Calculated properties

monoclinic Al$_2$GaCa$_2$ (C2/m), neutral Ca vacancy (15-fold site), 30-site supercell by MGGAC -> DOS near E$_F$ (about ±0.4 eV) 0.424 states/eV per atom
NiSiO3 (C2/c), (001) surface, 7.3 Å film by optB88-vdW (remark: doubtful: the cells may differ in a second way, such as a distortion that only some of them made, so their differences needn't come from the stated change) -> valence band maximum below the vacuum level 6.06 eV
2H-VSe2 (P63/mmc), sheet, 2 layers by rVV10 -> work function φ 5.46 eV [experimental value: VSe2 (P-3m1): work function 5 eV (film, 1 layer, 300 K, synchrotron photoemission)]
orthorhombic NiPd$_6$Co$_2$(100) (Fmmm), 5.7 Å thick film by DFT (PBEsol) -> nearest-neighbor distance averaged over all atoms 2.509 angstrom, distance between the top and bottom atomic planes of the slab 3.865 angstrom, separation of the closest pair of atoms 2.474 angstrom
Rh$_3$Ti$_2$, slab model of the (001) surface, thickness ~8 Å, Ir replacing the outermost Rh atoms by WC -> calculated VBM–CBM gap 0.00 eV
rhombohedral RuLi$_4$H$_6$ (R-3c), neutral Li vacancy (8-fold site), 44-site supercell by DD-r²SCANH -> net magnetic moment of the simulation cell (spin only) 1 Bohr magnetons
Pt2PdGe (Fmmm), Sn substituting for Ge, 1 in 8 by hybrid DFT (HSE06) -> substitution energy E$_{sub}$ -0.10 eV
orthorhombic AuScBaTe$_3$(110) (Cmcm), 8.3 Å thick film by DFT (r2SCAN) -> valence band maximum below the vacuum level 4.44 eV